silver / DFT-r2SCAN / unit-cell edge length a 4.106 Å / density 10.35 g cm⁻³ / mean nearest-neighbor separation 2.904 Å / mean interatomic distance between silver and its 12 nearest neighbouring atoms 2.904 Å; vs experiment: a = 4.09 Å (fcc, in calcined multiphase oxide composite powder, XRD Rietveld refinement), density = 10.5 g/cm³ (pure)
magnesium titanate (R32, no. 155) / DFT-PBEsol / average ε∞ 5.322
SnGe2Si7C2 (Cm, no. 8) / DFT-PBEsol / average volume per atom 17.5 Å3/atom
AlGaLi2O4(010) (C2/m, no. 12), t_film = 4.3 Å / revPBE+D3(BJ) / specific surface energy 2.54 J/m^2
Sb2AsPO8 (Pm, no. 6) / SevenNet-0+D3(BJ) (machine-learned potential) / G_VRH 18.94 GPa / polycrystalline Young's modulus (Hill) 48.11 GPa / frequency of the highest optical mode at Γ in the computed cell 984.2 1/cm / enthalpy of mixing ΔH_mix from the P21/m end members SbAsO4 and SbPO4 4.774 meV/atom / polycrystalline Poisson's ratio ν (Hill average) 0.270
AlInPSb (Cm) / PBE0 (remark: doubtful: it includes the strain energy of another functional's geometry) / enthalpy of mixing ΔH_mix from the Cm end members In2PSb and Al2PSb 12.19 meV/atom
GaInScN3 (P3m1, no. 156), neutral Ga_i center, 24-atom simulation cell, with respect to the elemental phases / DFT-PBE / E_form 5.03 eV
AuBe (P213), neutral Be-on-Au antisite, 32-atom cell / DFT-PBEsol / mean outward relaxation of the nearest neighbours around the defect 0.023 Å / greatest distance moved by any host atom 0.146 Å
BN (P-6m2), sheet, 5 layers / HSE06@PBE / calculated bandgap energy 5.70 eV; vs experiment: BN (P-6m2): optical gap = 5.83 eV (film, 1 layer, UV-vis absorption)
Al6Ag3Ni (P-3m1, no. 164) / DFT-PBEsol / heat of formation -0.14 eV atom⁻¹
cubic perovskite NbBaO3 (Pm-3m, no. 221) / DFT-PBEsol / electronic density of states near the Fermi level (within about 0.4 eV) 0.242 states/eV per atom
InGa3Se2S2 (P3m1) / PBE+D3(BJ) / heat of formation -0.60 eV atom⁻¹